We ran r2SCAN on tetragonal LuGe2TaO8 (I-4, #82) and found that its ρ_calc is 8.383 g/cm3, its mean nearest-neighbor separation is 1.831 Å, its cell length a is 4.846 Å, its c is 10.61 Å and its mean bond length between the Lu site and its 8 nearest neighbours is 2.275 Å.

When rhombohedral InYS2 (R-3m, #166) is calculated with r2SCAN, the enthalpy of formation is -1.64 eV/atom.

When Mo2Al3 (Fdd2) is calculated with LDA (remark: doubtful: it includes the strain energy of another functional's geometry), the enthalpy of formation is -0.11 eV/atom.

We ran LDA on tetragonal Al4Ru5Mo (P4/mmm, #123) and found that its computed energy band gap is 0.00 eV.

Measurements on Cu2O (Pn-3m) find a highest zone-centre phonon of 605 cm⁻¹ (cuprite, single crystal, infrared reflectance with Kramers-Kronig transformation). When cubic Cu2O (cuprous oxide) (Pn-3m, #224) is calculated with r2SCAN (remark: without LO-TO splitting), the highest Γ-point phonon frequency is 646 cm-1.

We ran HSE06 on hexagonal close-packed nickel (remark: doubtful: the cell isn't fully relaxed; without LO-TO splitting) and found that its highest Γ-point phonon frequency is 423 cm-1.

We ran r²SCAN+D3(BJ) on rhombohedral ZrHf3Cl8 (R3m, #160) and found that its reciprocal of the direction-averaged inverse hole effective mass is 0.598 m₀, its maximum zone-centre vibrational frequency of the computational cell is 329.8 cm-1 and its mixing energy relative to ZrCl2 and HfCl2 in the R3m structure is -0.001 meV atom⁻¹.

We ran PET-OMat-S (machine-learned potential) on tetragonal Be2STe (I-42d, #122) and found that its cell volume per atom is 18.2 Å^3/atom.

When cooperite (platinum(II) sulfide) is calculated with BEEF-vdW, the lowest Γ-point phonon frequency excluding acoustic modes (imaginary reported as negative) is 100.7 cm-1.

When monoclinic GeTiO4 (P2_1/c, #14) is calculated with WC, the computed minimum direct band gap is 1.374 eV.

When rhombohedral SnLa2PbO6 (R3, #146) is calculated with LDA, the compression modulus is 98 GPa.

We ran vdW-DF2 on silicon-III (+0.5% isotropic strain within the (111) plane) and found that its E_strain is 0.536 meV atom⁻¹ and its average of the two in-plane principal stresses (tension taken as positive) is 0.829 GPa.

We ran r2SCAN on AgPbTeF (P4/nmm) (at 1.5 GPa) and found that its lowest Γ-point phonon frequency excluding acoustic modes (imaginary reported as negative) is 37.02 cm-1, its ⟨ε∞⟩ is 9.984 and its isotropically averaged refractive index n(λ → ∞) is 3.160.

We ran r²SCAN+SOC on V7Pt (Im-3m) and found that its computed energy band gap is 0.00 eV.

We ran PBEsol on monoclinic CrAl2Y6N3 (C2/m, #12) (remark: not the ground state) and found that its magnetic moment per atom is 0.34 μ_B/atom.

We ran r²SCAN-L on tetragonal AgPtCd2 (P4/mmm, #123) (remark: doubtful) and found that its average band velocity magnitude at EF is 8.677 10⁵ m/s.

We ran r2SCAN on tetragonal AlInBeS4 (I-4, #82) and found that its cell volume per atom is 21.0 Å^3/atom.

We ran r2SCAN on hexagonal AlGaHf4N2 (P-6m2, #187) and found that its basal-plane ρe-ph at room temperature is 20.17 uOhm cm, its phonon-limited electrical resistivity ρc at room temperature is 34.47 uOhm cm, its EPC constant λ is 0.378 and its electron mean free path at room temperature is 7.444 nm.

When hexagonal vanadium disilicide (under uniaxial strain of -2.4% in the [11-20] direction) is calculated with r2SCAN, the average DOS within approximately ±0.2 eV of the Fermi level is 0.557 states/eV per atom, the E_strain is 9.239 meV atom⁻¹ and the uniaxial stress (tension positive) is -10.03 GPa.

When Zr2GaN (P63/mmc) is calculated with HSE06, the computed energy band gap is 0.00 eV.

When orthorhombic Sr5Se4Te (Immm, #71) (under uniaxial strain of +3.6% in the [001] direction) is calculated with r2SCAN, the εs is 11.4.

We ran PET-OMAD-S (machine-learned potential) on trigonal Al2CuTi3 (P3m1, #156) and found that its compression modulus is 94 GPa.

When orthorhombic SnAg3Ba (Fmm2, #42) is calculated with optB88-vdW, the average DOS within approximately ±0.4 eV of the Fermi level is 0.440 states/eV per atom.

We ran r2SCAN on tetragonal Ni2KSe2 (I4/mmm, #139) (at 4 gigapascals) and found that its average DOS within approximately ±0.2 eV of the Fermi level is 1.003 states/eV per atom, its Drude plasma energy ħω_p averaged over directions is 3.481 eV, its in-plane Drude plasma frequency is 3.858 eV, its intraband plasma energy for polarisation parallel to the c axis is 2.565 eV, its ρ × λ (directional average) is 12.71 10⁻¹⁶ Ω m² and its ρλ figure of merit for basal-plane transport is 9.946 10⁻¹⁶ Ω m².

We ran r2SCAN on rhombohedral NbTa4 (R-3m, #166) (remark: without LO-TO splitting) and found that its highest Γ-point phonon frequency is 179 cm-1.

We ran HSEsol on trigonal AlBN2 (P3m1, #156) (-0.5% isotropic strain within the (0001) plane) and found that its computed minimum direct band gap is 6.614 eV.

We ran r2SCAN on orthorhombic HfSc2N (Immm, #71) (-2.4% isotropic strain within the (001) plane) and found that its cell length a is 3.224 Å, its unit-cell edge length b is 4.273 Å, its c is 10.17 Å, its ρ_calc is 6.691 g/cm3, its mean nearest-neighbor separation is 2.185 Å and its d_min(N–first shell) is 2.137 Å.

We ran r2SCAN on L21 InCu2Zr (remark: without LO-TO splitting) and found that its highest Γ-point phonon frequency is 192 cm-1.

We ran rMS-RPBEl on orthorhombic Au4Sc2HgAgSi4 (Imm2, #44) and found that its average DOS within approximately ±0.4 eV of the Fermi level is 0.346 states/eV per atom.

We ran HSE06 on orthorhombic MoTaNb2 (Pmmm, #47) and found that its computed energy band gap is 0.00 eV.

We ran LDA on orthorhombic Na2SrSiTe4 (I222, #23) (fixed SrAg2SiTe4 cell) and found that its computed energy band gap is 0.76 eV.

We ran MACE-MPA-0 (machine-learned potential) on monoclinic In6Cd3Hf2La (C2/m, #12) and found that its cell volume per atom is 23.6 Å^3/atom.